formula; space group; system; functional; remark; result; measured
BaCu2GeS4; P3121; (0001) biaxial strain, ε = +1.6%; DFT (r2SCAN); -; volume per atom 22.1 Å³ per atom; unstrained BaCu2GeS4 (P31): volume = 21.65 Å³/atom (diffraction)
CdZn2S2Se; Cmc21; -; DFT (r2SCAN); -; ΔE_f -0.90 eV atom⁻¹; -
KCoSe2; R3m; -; HISS+SOC; -; average electron effective mass 0.44 m₀; -
ordered Cd0.8Hg0.2Se0.2Te0.8; I-4; -1.2% strain applied along the [110] axis; DFT (PBEsol); -; "energy difference ΔE with respect to the unstrained lattice 0.479 meV/atom; σ (uniaxial, tension positive) -0.385 GPa"; -
TaNiGe2; P4/mmm; -; DFT (PBEsol); -; ΔE_f -0.02 eV atom⁻¹; -
ordered W0.5Mo0.5C; Pmm2; -; DFT (PBEsol); without LO-TO splitting; top zone-centre optical mode 689 cm^-1; -
Pd4CuGaAs; P4/mmm; -; hybrid DFT (HSE06); without LO-TO splitting; top zone-centre optical mode 223 cm^-1; -
Zr4CN3; Pm-3m; -; MACE-MPA-0 (machine-learned potential); without LO-TO splitting; top zone-centre optical mode 407 cm^-1; -
In2AlN3; P-3m1; -2.4% (0001) biaxial strain, out-of-plane dimension fixed; r²SCAN0; -; calculated bandgap energy 3.69 eV; -
V4MoAl; P4/mmm; -; rev-vdW-DF2; -; mean density of states in a window of roughly ±0.2 eV centred on E_F 0.829 states/eV per atom; -
BaZn; P4/mmm; on the lattice of BaMg; BLYP; -; "bulk resistivity × MFP, basal plane 20.02 10⁻¹⁶ Ω m²; ρ_0 × λ (∥ c) 20.33 10⁻¹⁶ Ω m²"; -
Cu6Zn2N; Fm-3m; -; DFT (PBEsol); -; "lowest zone-center optical phonon frequency (negative if imaginary) 97.34 cm^-1; λ_ep 0.660; 300 K electron mean free path 3.322 nm"; -
ordered In0.5Ga0.5P0.5As0.5; P3m1; (10-10) biaxial strain, ε = -1.6%; r²SCANh; -; calculated bandgap energy 0.94 eV; -
Heusler TiCo2Al; Fm-3m; +2% uniaxial strain along [110]; EAM (force field); doubtful; lowest zone-center optical phonon frequency (negative if imaginary) 167.7 cm^-1; -
AgCuZnSiSe4; I-4; -; HISS; -; calculated bandgap energy 2.50 eV; -
Co4Al2InGe; Pmmm; -; DFT (PBEsol); -; ΔE_f -0.29 eV atom⁻¹; -
Zr6CSb; R-3; -; DFT (r2SCAN); -; "theoretical density 6.733 g cm⁻³; mean NN distance 2.373 Å; unit-cell parameter a 8.716 Å; lattice parameter c 7.660 Å; average distance from the Zr site to the atoms in its nearest-neighbour shell 2.265 Å"; -
Rb3NbSeTe3; R3m; (0001) biaxial strain, ε = -2.4%; evGW0@r²SCAN; -; calculated lowest direct bandgap 2.825 eV; -
CsGaS2-mC16; -; -; TASK; -; calculated lowest direct bandgap 4.700 eV; -
NbRuMo4; Cmm2; -; DFT (PBEsol); without LO-TO splitting; top zone-centre optical mode 258 cm^-1; -
ZrNb3C4; Pm-3m; -; SevenNet-0 (machine-learned potential); -; ΔE_f -0.62 eV atom⁻¹; -
Si2S3O; C2; +1% biaxial strain in the (010) plane; hybrid DFT (HSE06); -; calculated bandgap energy 4.50 eV; -
Ca2LaTaO6; R-3; -; HSE06+BSE; doubtful; "lowest direct exciton binding energy 1.082 eV; lowest optically allowed excitonic transition energy 4.775 eV; refractive index at 589 nm including excitonic effects 2.064"; -
TiZrMoIr; F-43m; -; rMS-RPBEl; -; "mean density of states in a window of roughly ±0.2 eV centred on E_F 0.820 states/eV per atom; avg. Fermi velocity v_F 3.731 10⁵ m/s"; -
CaPdAl6; P4/mmm; -; hybrid DFT (HSE06); without LO-TO splitting; top zone-centre optical mode 408 cm^-1; -
IrRuSi2; Pmn21; -; PET-OMat-S (machine-learned potential); -; ΔE_f -0.64 eV atom⁻¹; -
ScAgSeTe; R-3m; at a pressure of 1.5 GPa; DFT (PBEsol); -; volume per atom 23.3 Å³ per atom; -
ordered Hg0.2Cd0.8Se0.8Te0.2; Imm2; same cell size and shape as HgZn4Se4Te; hybrid DFT (HSE06); -; calculated bandgap energy 1.32 eV; -
Cd4Zn3S6Se; R3m; +0.5% biaxial strain in the (0001) plane; SevenNet-l3i5 (machine-learned potential); -; lowest zone-center optical phonon frequency (negative if imaginary) 22.86 cm^-1; -
ZnSbAs2; Cm; -; DFT (PBEsol); -; mean distance between the zinc site and the 5 closest atoms 2.559 Å; -
Nb2IrPt5; I4/mmm; -2% strain applied along the [100] axis; BEEF-vdW; -; "mean density of states in a window of roughly ±0.2 eV centred on E_F 1.003 states/eV per atom; energy difference ΔE with respect to the unstrained lattice 6.488 meV/atom; σ (uniaxial, tension positive) -6.752 GPa"; -
ordered CsPbI1.5ClBr0.5; Amm2; -; hybrid DFT (HSE06); -; calculated bandgap energy 2.24 eV; -